DFT results

[MACE-MPA-0 (machine-learned potential)] rhombohedral Nb2LiNaO6 (#146), neutral antisite sodium on the lithium sublattice, 40-atom cell, chemical potentials of the pure elements: defect formation energy = 0.30 eV
[DFT-PBE] GaAl4As5 (Imm2), (010) surface, 10.1 Å film (remark: doubtful: it includes the strain energy of another functional's geometry): surface energy = 0.71 J/m²
[PBE0@PBE] (010) orthorhombic ordered Ga0.5Al0.5As surface (#26), 13.8 Å thick film: electron affinity = 3.28 eV
[PBE+D3(BJ)] Sb2SSeI2 (Pmn21), neutral Sb-on-I antisite (site 2 of 2), 24-atom cell, from the pure elements: defect formation energy = 2.36 eV
[DFT-PBE] MoW2O9 (P-3m1) (remark: doubtful: the gap is so narrow that the bands may be inverted): hole mass (harmonic mean over directions) = 1.667 m_e
[SevenNet-0 (machine-learned potential)] lautite (CuAsS), (010)-oriented surface, 7.5 Å thick film: surface energy = 0.27 J/m²
[PET-OMAD-S+D3(BJ) (machine-learned potential)] trigonal SnTiS3Se (#156), zirconium dopant on a tin site, 1/4 substitution: substitution energy = -2.78 eV
[DFT-PBEsol] (110) tetragonal ordered Sn0.5Ge0.5Te surface (#123), 12.2 Å thick film: electron affinity = 3.85 eV
[DFT-PBE] tetragonal CdPd5Se (#123), neutral antisite selenium on the cadmium sublattice, 28-site supercell: mean outward shift of the defect site's first shell of neighbours = -0.014 Å, largest shift of a host atom = 0.043 Å
[DFT-PBE] monoclinic Bi8O8TeSe3 (#12) (remark: doubtful: it includes the strain energy of another functional's geometry): energy of formation = -0.91 eV per atom
[PET-OMat-S+D3(BJ) (machine-learned potential)] monoclinic Bi2Sb4Se3Te6 (#12), nanosheet, 1 monolayer: cleavage energy = 0.38 J/m²
[DFT-PBEsol] (11-20) trigonal Cd2SrSb2 surface (#164), 4.7 Å thick film: mean distance to the nearest neighbour = 2.913 Å, distance between the film's outermost nuclei = 2.868 Å, shortest distance between two atoms = 2.819 Å
[DFT-PBEsol] rhombohedral CuCdSe2 (#160): density of states within about 0.4 eV of the Fermi level = 0.555 states/eV per atom
[DFT-PBE] monoclinic Zr3Hf3CN5 (#8): density of states within about 0.4 eV of the Fermi level = 0.261 states/eV per atom
[rSCAN] C15 HfV2 (Fd-3m), neutral V-on-Hf antisite, 24-atom cell, V-rich (remark: doubtful: it includes the strain energy of another functional's geometry): defect formation energy = 0.48 eV
[PBEsol+D3(BJ)] trigonal ordered CdCl1.5Br0.5 (#156), oxygen dopant on a bromine site, 1/4 substitution (remark: doubtful: it includes the strain energy of another functional's geometry): substitution energy = 2.23 eV
[SevenNet-0+D3(BJ) (machine-learned potential)] nevskite (BiSe), neutral antisite bismuth on the selenium sublattice (site 3 of 3), 36-site supercell, μ_Bi at the Bi-rich limit: defect formation energy = 0.38 eV
[DFT-PBEsol] trigonal NbTiC (#156), neutral carbon vacancy, 27-atom cell, chemical potentials of the pure elements: defect formation energy = 2.38 eV
[DFT-PBE] (10-10) hexagonal ZnNiLa surface (#189), 6.3 Å thick film: surface energy = 1.12 J/m²
[HSE06@PBE] (010) orthorhombic CsO surface (#71), 6.4 Å thick film: calculated smallest direct gap = 2.571 eV
[PET-OMat-S (machine-learned potential)] monoclinic W3V2 (#12): bulk modulus = 246 GPa
[DFT-PBEsol] (11-20) trigonal CSi3 surface (#156), 6.7 Å thick film: surface energy = 0.79 J/m²
[r2SCAN+rVV10] tetragonal Cu2As (#129), neutral nitrogen interstitial defect, 24-site supercell, μ_Cu at the Cu-rich limit (remark: doubtful: it includes the strain energy of another functional's geometry): defect formation energy = 2.47 eV
[DFT-PBE] orthorhombic ordered Zr0.5Ti0.5O2 (#26), sulfur dopant on an oxygen site (next to 2 Zr), 1/16 substitution: calculated widest gap near the Fermi level = 2.189 eV, calculated gap between filled and empty levels = 2.189 eV [lab value: undoped Zr0.5Ti0.5O2 (alloy, Pbcn): band gap = 3.65 eV (diffuse reflectance at room temperature)]